Calculated properties

r²SCAN predicts that a disordered solid solution of Fe0.5Co0.5Si (space group P213) has an E_f of -0.38 eV per atom. r2SCAN+rVV10 gives a disordered solid solution of (Bi0.9165Eu0.0835)2Te3 (space group R-3m) an E_f of -0.36 eV per atom. r2SCAN+rVV10 gives α-Bi2Se3 an E_f of -0.44 eV per atom. Measurements on Bi2Se3 (R-3m) find a formation enthalpy of -139 kJ/mol (at 298 K, by electromotive force measurements). r2SCAN+rVV10 gives Nb7S12 (space group C2/m) an E_f of -1.30 eV per atom. r2SCAN+rVV10 gives a disordered solid solution of Pb0.633Cu0.367S (space group Fm-3m) (remark: The cell didn't keep the structure that is given, since its atoms moved up to 2.2 Å from their sites and it was strained by 5%, so its values are those of a distorted form) an E_f of -0.40 eV per atom. r2SCAN+rVV10 predicts that a disordered solid solution of Sn0.857Pt0.143Se2 (space group P-3m1) has an E_f of -0.45 eV per atom. r²SCAN gives a random alloy of Cu2Zn0.25Fe0.75GeSe4 (space group I-42m) an E_f of -0.35 eV per atom. r2SCAN+rVV10 gives a random alloy of Ge0.625Mg0.375Se (space group Pnma) (remark: The semilocal gap was 0.12 eV narrower at other k-points than at the end members' valleys, so the gap is too wide by about that) an E_f of -0.63 eV per atom. r²SCAN gives IrF3 (space group R-3c) an E_f of -1.53 eV per atom. Experimentally, it has a formation enthalpy of -1013 kJ/mol for Ir2F6 (0 K). r2SCAN+U predicts that a random alloy of CaNi0.5Fe0.5Si2O6 (space group C2/c) has an E_f of -2.90 eV per atom. r²SCAN gives MgSn2O3 (space group Pnma) an E_f of -1.83 eV per atom. r²SCAN predicts that Nb2S3 (space group P21/m) has an E_f of -1.26 eV per atom. r2SCAN+rVV10 gives a random alloy of Ga0.489Al0.511Sb (space group F-43m) an E_f of -0.22 eV per atom. r2SCAN+rVV10 predicts that ZrSnS3 (space group Pnma) has an E_f of -1.30 eV per atom. r²SCAN predicts that enargite-type Cu3PS4 has an E_f of -0.37 eV per atom. r2SCAN+rVV10 gives a disordered solid solution of GeTeSe (Se fraction 0.244) (space group R3m) an E_f of -0.07 eV per atom. r²SCAN gives LaCuTeS (space group P21/c) an E_f of -1.50 eV per atom. r2SCAN+U predicts that a disordered solid solution of BaMo0.2Zr0.8(PO4)2 (space group C2/m) has an E_f of -3.08 eV per atom. r²SCAN predicts that LaNiSi2 (space group Cmcm) has an E_f of -0.83 eV per atom. r²SCAN predicts that a disordered solid solution of Ga0.75Fe0.25P (space group F-43m) has an E_f of -0.34 eV per atom. r²SCAN gives Mg5Ta3N8 (space group R-3m) an E_f of -1.30 eV per atom. r2SCAN+rVV10 gives a disordered solid solution of AlSbAs (As fraction 0.509) (space group F-43m) an E_f of -0.40 eV per atom. r²SCAN gives La2Zr2O7 pyrochlore an E_f of -3.80 eV per atom. Experimentally, it has a formation enthalpy of -4102 kJ/mol (powder, 298 K, high-temperature oxide melt drop solution calorimetry). r²SCAN gives ZnBe2Se3 (space group Cc) an E_f of -0.90 eV per atom.